Simulation summary

Sr2AuCu (R3m)
functional: GGA-PBEsol
remark: without LO-TO splitting
top zone-centre optical mode: 173 cm⁻¹

La₂PtAl₃ (R3̄m), under 2 GPa pressure
functional: HSE
remark: without LO-TO splitting
top zone-centre optical mode: 318 cm⁻¹

Cd6S2Se3Te (P3m1)
functional: GGA-PBEsol
remark: without LO-TO splitting
top zone-centre optical mode: 281 cm⁻¹

MgSn2S3 (I4/mmm)
functional: LDA
remark: without LO-TO splitting
top zone-centre optical mode: 318 cm⁻¹

HfZrZnIn (I4/mmm), under 15 GPa pressure
functional: HSE
remark: without LO-TO splitting
top zone-centre optical mode: 244 cm⁻¹

B1 zinc(II) selenide, +2% (001) biaxial strain
functional: HSE03
remark: without LO-TO splitting
top zone-centre optical mode: 94 cm⁻¹
measured: unstrained ZnSe (zincblende, F-43m): highest zone-centre phonon 207 cm⁻¹ (Raman scattering)

GaAl₇N₈ (Cmmm), +2% (001) biaxial strain
functional: r²SCAN
remark: without LO-TO splitting
top zone-centre optical mode: 758 cm⁻¹

Cs₃AuI₂ (I4/mmm), lattice parameters set to Rb₃AuI₂ values
functional: HSE
remark: without LO-TO splitting
top zone-centre optical mode: 87 cm⁻¹